crystal, symmetry, system, theory, result, lab value
EuSbSiO₆, #149, -, r2SCAN, ρ_calc 6.13 g/cc; cohesive energy 5.43 eV per atom, -
LaMnON, Pmmn, -, r2SCAN, computed energy band gap 0.8 eV, -
NaRuF₄, #43, -, r2SCAN, largest atomic magnetic moment 0.62 μ_B; magnetization 0.00 T; E(lowest non-FM order) − E(FM) -4 meV per magnetic atom, -
BaPdZnP2, I-4m2, -, r2SCAN, formation enthalpy -0.8 eV per atom, -
LiTaOsSn, F-43m, -, r2SCAN, cell volume per atom 16 A^3/atom, -
Cs2Cr2OF5, Fmm2, -, r2SCAN+U, computed energy band gap 2.3 eV, -
FeF₄ (iron tetrafluoride), #109, -, PBE, cell volume per atom 13 A^3/atom, -
CrRuO₄, #65, -, r2SCAN, cell volume per atom 10 A^3/atom, -
PbThOS₂, #129, -, r2SCAN+rVV10, formation enthalpy -2.3 eV per atom, -
NaCoH3, Pm-3m, -, PBE, formation enthalpy -0.1 eV per atom, -
Na2Al2Ti3O9, P-3m1, -, r2SCAN, formation enthalpy -3.0 eV per atom, -
Ac₃NS₃, #161, -, HISS, computed HISS band gap 3.63 eV; offset of the lowest direct gap above the band gap calculated with HISS 0.04 eV, -
BiCuOSe, P4/nmm, -, HSE06, computed energy band gap 1.2 eV, "band gap 0.84 eV (tetragonal ZrSiCuAs-type, powder, UV-Vis-NIR diffuse reflectance)"
CsPb₂Br₂Cl₃, #108, -, PBE, computed energy band gap 3.6 eV, -
V₂O₃ (vanadium sesquioxide), #141, -, PBE, largest atomic magnetic moment 1.27 μ_B; magnetization 0.23 T; E(lowest non-FM order) − E(FM) 39.7 meV per magnetic atom, "V2O3 (monoclinic): ordered moment 1.2 μB (for V, low-temperature phase)"
LiBO₂ (lithium metaborate), #146, -, r2SCANh, computed energy band gap 6.4 eV, LiBO2 (P21/c): optical gap 7.56 eV (vacuum-UV transmission cutoff)
PtTe, #166, -, r2SCAN+D4, cell volume per atom 23 A^3/atom, volume 22.65 Å³/atom (diffraction)
TlMnCl₄, #148, -, r2SCAN+U+rVV10, largest atomic magnetic moment 3.77 μ_B; magnetization 0.30 T; E(lowest non-FM order) − E(FM) 2 meV per magnetic atom, -
HfSn₂O₆, #162, -, r2SCANh, net spin moment 0.0 μ_B/atom, -
SrMgSe₂, #166, -, HSE06, computed smallest direct gap 3.20 eV, -
AlPO4, C2, -, PBE, net spin moment 0.0 μ_B/atom, -
CoNi₅Pt, #8, "double counting: fixed, kelvin: 600", "PBEsol+DMFT at 600 K with a fixed double counting, paramagnetic", "energy gap from paramagnetic DMFT 0.0 eV; m*/m_band (DMFT) 2.3; DMFT electronic specific heat coefficient per formula unit 116.6 mJ/(mol K²); max. long-lived local moment mz (DMFT, PM phase) 1.3 μ_B; largest instantaneous local magnetic moment along one axis from DMFT 1.78 μ_B", -
titanium silicon carbide MAX phase, -, -, PBE, cell volume per atom 12 A^3/atom, volume 11.89 Å³/atom (diffraction)
BiSbTe₃, #160, -, r2SCAN+rVV10, net spin moment 0.0 μ_B/atom, -